First-principles data

| Crystal | Symmetry | Functional | Remark | Result | measured |
|---|---|---|---|---|---|
| LuPS | Pnma | HSE06 | - | theoretical band gap 0.0 eV | - |
| TlTmTe$_{2}$ | P6$_{3}$/mmc, no. 194 | r2SCAN+rVV10 | - | formation energy -1.2 eV per atom | - |
| Co$_{5}$Ni$_{4}$Be$_{11}$ | P4/mmm, no. 123 | r²SCAN | - | bulk modulus 200 GPa | - |
| BaSiO3 | P212121 | GGA-PBE | - | density 4.28 g/cm³; energy above competing phases 23 meV/atom; cohesive energy 6.13 eV/atom | density 4.399 g/cm³ (orthorhombic, 298 K) |
| ordered GdCu$_{2}$Ge$_{0.5}$Si$_{1.5}$ | P4/mmm, no. 123 | r2SCAN+rVV10 | the magnetic order is undecided | magnetic moment 1.4 μB per atom | - |
| NbTe2 | P-3m1 | r2SCAN+D4 | - | volume 28 Å³ per atom | NbTe2 (C2/m): volume 26.20 Å³/atom (diffraction) |
| LiPO$_{3}$ (lithium metaphosphate) | P$\bar{1}$, no. 2 | HSE06 | - | theoretical band gap 7.7 eV | - |
| La$_{2}$MoO$_{6}$ | P$\bar{3}$m1, no. 164 | r²SCAN | - | density 7.02 g/cm³; energy above competing phases 133 meV/atom; cohesive energy 6.44 eV/atom | - |
| CsTl$_{3}$F$_{4}$ | Pm, no. 6 | r²SCAN | - | density 7.13 g/cm³; energy above competing phases 6 meV/atom | - |
| SnVF$_{8}$ | C2/m, no. 12 | r2SCAN+rVV10 | - | density 4.38 g/cm³; energy above competing phases 16 meV/atom; cohesive energy 4.44 eV/atom | - |
| RbBaAgC$_{4}$ | I4mm, no. 107 | r²SCAN | - | theoretical band gap 2.7 eV | - |
| Ba$_{3}$Y$_{2}$Fe$_{3}$O$_{12}$ | R3, no. 146 | r2SCAN+U | - | density 5.81 g/cm³; energy above competing phases 115 meV/atom; states at Fermi level 0.16 per eV per atom | - |